We ran r2SCAN+D4 on the (110) surface of zinc-blende GaSb [F-43m] (11.0 Å film) and found that its CBM depth below vacuum is 4.0 eV. In experiments on it, the electron affinity is 4.06 eV (single crystal, (110) face, photoelectric threshold minus gap).
We ran DFT (PBE) on a (11-20) slab of ferroelectric lithium tantalate (5.1 Å film) and found that its CBM depth below vacuum is 2.4 eV.
We ran DFT-LDA on a 2D sheet of ε-indium monoselenide (2 layers) and found that its CBM depth below vacuum is 4.7 eV. In the lab, InSe (layered, R3m) shows an electron affinity of 4.45 eV (few layers).
When a (100) slab of PbSn3O8 [Cmmm, no. 65] (6.8 Å film) is calculated with DFT (PBEsol), the CBM depth below vacuum is 6.7 eV.